PBE gives CuAu-ordered AlInAs2 in P-4m2 a lattice constant a of 4.202 Å and a lattice constant c of 5.951 Å.
HSE06+D3(BJ) predicts that SnO2 (0001) in No. 152 (6.3 Å film) has a calculated smallest direct gap of 3.002 eV. Measurements on bulk SnO2 (tetragonal, P42/mnm) find a band gap of 3.6 eV.
HSE06@PBE gives Al5GaPN5 in Cm a calculated band gap of 2.62 eV.
r2SCAN gives P substituting for Se in a sheet of TaSe2 (1 in 24) (remark: doubtful: it includes the strain energy of another functional's geometry) a substitution energy of 1.40 eV.
HSE06 predicts that Bi3SbSeTe5 (010) in No. 8 (8.6 Å film) has an ionization energy of 4.94 eV.
PBEsol predicts that the (001) surface of Ag in Fm-3m (6.1 Å film) has a mean distance to the nearest neighbour of 2.841 Å, a distance between the film's outermost nuclei of 3.982 Å and a shortest distance between two atoms of 2.841 Å.
PBE predicts that a neutral Te vacancy in Hg2SeTe in R3m (28-atom cell, from the pure elements) (remark: doubtful: it includes the strain energy of another functional's geometry) has a defect formation energy of 0.46 eV.
PBEsol predicts that MnFe3Co4P4 in Pm has a volume of 10.6 Å³/atom.
PBE gives Ti2CN in R-3m a density of states within about 0.4 eV of the Fermi level of 0.306 states/eV per atom.
PBEsol predicts that a beryllium atom occupying a gallium lattice site (site 4 of 6) in Ga6PAs5 in No. 156 (1 in 18) has a lattice constant a of 3.955 Å, a lattice constant c of 19.36 Å, a mean distance from the doped site to its 4 nearest neighbours of 2.259 Å and a change in volume per atom of -1.613 %.
PBE predicts that monoclinic Nb6C5 has a lattice constant a of 5.495 Å, a lattice constant b of 9.491 Å, a lattice constant c of 5.481 Å, a density of 7.618 g/cm³, a mean distance to the nearest neighbour of 2.147 Å and a β of the conventional cell of 109.7 °. Experimentally, it has a = 5.447, b = 9.435, c = 5.447 Å (diffraction, on the paper's own axes).
MACE-MPA-0 (machine-learned potential) gives Pd3CuSn4 in No. 164 an energy of formation of -0.39 eV/atom.
PBEsol gives Ru2Rh in No. 12 a density of states within about 0.2 eV of the Fermi level of 0.947 states/eV per atom.
vdW-DF-cx predicts that LiAlS2 (11-20) in No. 160 (9.4 Å film) has an ionization energy of 5.88 eV.
PBEsol gives the (001) surface of galena (PbS) in Fm-3m (17.7 Å film) an ionization energy of 4.42 eV. Experiment gives PbS (Fm-3m) an ionisation energy of 5 eV (photoemission threshold).
PBE predicts that Fe2Co4InSb in No. 166 has a largest spin moment on one atom of 2.947 μB.
WC predicts that c-BN (110) (12.7 Å film) has a calculated smallest direct gap of 2.953 eV. As measured, BN (hexagonal layered, P63/mmc) has a smallest direct gap of 6.36 eV (film, 300 K, photocurrent excitation spectroscopy).
PBE predicts that Cs3OCl in No. 62 has a calculated smallest direct gap of 1.599 eV.
PBE gives ZrTiO4 (001) in No. 13 (10.2 Å film) a surface energy of 1.03 J/m2.
PBE+D3(BJ) predicts that TaCl4 in No. 12 has an energy of formation of -1.43 eV/atom. Measurements on it find a formation enthalpy of -1.461 eV/atom (monoclinic, 298 K).
PET-MAD-S 1.6 (machine-learned potential) predicts that VN (11-20) in No. 194 (6.9 Å film) has a surface energy of 3.11 J/m2.
LDA gives HfGe in No. 164 a density of states within about 0.4 eV of the Fermi level of 0.660 states/eV per atom.
r2SCAN predicts that Pd substituting for Ni (next to 8 Al) in MnNi3Al2 in P4/mmm (1 in 12) has a lattice constant a of 2.908 Å, a lattice constant c of 8.631 Å, a mean distance from the doped site to its 8 nearest neighbours of 2.563 Å and a change in volume per atom of 1.880 %.
r2SCAN predicts that W3Mo2 (001) in No. 12 (5.0 Å film) has a mean distance to the nearest neighbour of 2.596 Å, a distance between the film's outermost nuclei of 3.671 Å and a shortest distance between two atoms of 2.583 Å.